Simulation summary

Calculations on MnWO5 [P-1] with a Pourbaix diagram (r2SCAN+U, with tabulated energies of ions and oxides) yield a maximum percentage of non-O, non-H atoms lost to dissolution or gas evolution at pH 0 from 1.23 to 1.8 V of 50 %, a V(O-containing solid products)/V(parent) at maximum ΔG_pbx over 1.23 to 1.8 V, pH 0 of 0.7 and a worst-case Pourbaix instability (pH = 0, E = 1.23 to 1.8 V) of 0.17 eV per atom.

With r2SCAN+U, we obtain for BaNiF4 [Cmc21] a calculated direct band gap of 5.00 eV.

Calculations on Ti2Pr2O3Se2 [I4/mmm, tetragonal] with r2SCAN (remark: 4f moments left out) yield a net magnetic moment μ of 0.00 μB/atom.

Calculations on Na4Ba2O9P2 [I4/mmm, tetragonal] with r2SCAN yield a mean atomic volume of 15.7 A^3/atom.

With r2SCAN, we obtain for BeLiKF4 [P6_3, hexagonal] a density of 2.32 g/cm³, an energy relative to the most stable decomposition products of -6 meV per atom and a cohesive energy per atom of 4.72 eV per atom.

With PBE, we obtain for AlTlMn2Zr2 [Cmcm, orthorhombic] a max. atomic moment of 2.75 μ_B, a Js of 0.00 T, an absolute value of the spin polarization at EF of 0.0 % and an energy change from FM to the most stable non-FM ordering of -52 meV per magnetic atom.

Calculations on TiBH [R-3m] with r2SCAN yield a net magnetic moment μ of 0.00 μB/atom.

Calculations on OsCa2H6 [Fm-3m, cubic] with r2SCAN yield an energy required to liberate one H2 molecule of 2.12 eV per molecule and a weight fraction released as H2 in the first step of 2.19 %.

Calculations on CsCl-type ZnSm with PBE yield a compression modulus of 56 GPa.

Experimentally, SrRuO3 (perovskite) has a saturation moment per atom of 0.32 μB (approximate, ground state). With r2SCAN, we obtain for cubic SrRuO3 [Pm-3m] a net magnetic moment μ of 0.42 μB/atom.

Calculations on KAl2F7 [P4/mmm] with r2SCAN yield a mean atomic volume of 12.9 A^3/atom.

Calculations on Rh2LuSb [Fm-3m, cubic] with r2SCAN yield a mean atomic volume of 17.5 A^3/atom.